PET-OMat-S (machine-learned potential) gives ordered In0.5Al0.5P (space group I-42d) (remark: without LO-TO splitting) a highest-frequency Γ mode without LO–TO splitting of 427 cm⁻¹.
As measured, unstrained CuO (monoclinic tenorite, C2/c) has a highest zone-centre phonon of 633.5 cm⁻¹ (powder, in situ Raman). DFT (LDA) predicts that zinc-blende CuO (under uniaxial strain of -1.2% in the [110] direction) (remark: without LO-TO splitting) has a highest-frequency Γ mode without LO–TO splitting of 389 cm⁻¹.
DFT-PBEsol gives Ca2MgN2 (space group C2/m) (+0.5% isotropic strain within the (001) plane) a lowest Γ-point phonon frequency excluding acoustic modes (imaginary reported as negative) of 147.3 cm⁻¹.
HSE12s predicts that VWCuPt (space group Pmmm) has a volume per atom of 13.8 Å^3/atom.
r2SCAN+D3(BJ)-ATM predicts that MgBe3H4F4 (space group C2) has an electron effective mass m* of 0.84 m0.
rev-vdW-DF2 predicts that NaLiAg2HfS4 (space group P-42m) (+2% isotropic strain within the (001) plane) has a volume per atom of 25.7 Å^3/atom.
DFT-PBEsol gives ordered Ga0.375Al0.625As (space group R3m) (remark: without LO-TO splitting) a highest-frequency Γ mode without LO–TO splitting of 380 cm⁻¹.
DFT-PBEsol predicts that ordered Ba0.5Ca0.5MoN (space group P-4m2) (remark: without LO-TO splitting) has a highest-frequency Γ mode without LO–TO splitting of 476 cm⁻¹.
DFT-PBEsol predicts that B2Al3N3P2 (space group R3m) has an incompressibility of 155 GPa.
DFT-PBEsol gives AuCuInGaSe4 (space group I-4) an incompressibility of 65 GPa.
DFT-r2SCAN predicts that HfMoSi2C4 (space group P3m1) has a lowest Γ-point phonon frequency excluding acoustic modes (imaginary reported as negative) of 40.59 cm⁻¹.
DFT-HSE06 predicts that AlPO3Se (space group P1) has a calculated min. direct gap of 4.982 eV.
MACE-MPA-0+D3(BJ) (machine-learned potential) gives KLi2Sb (space group R-3m) an elastic constant C44 of 7.91 GPa, a Poisson's ratio (Hill) of 0.206, an isotropic aggregate V_P of 3.885 km/s, a v_t (polycrystal) of 2.365 km/s and a θ_D from elastic constants of 261.9 K.
DFT-r2SCAN gives NbSi2C3 (space group I-4m2) a ΔE_f of 0.01 eV atom⁻¹.
SevenNet-l3i5 (machine-learned potential) predicts that Hf5Cd (space group P4/mmm) has an incompressibility of 93 GPa.
TM predicts that YAgAs (space group P-6m2) has a volume per atom of 20.9 Å^3/atom.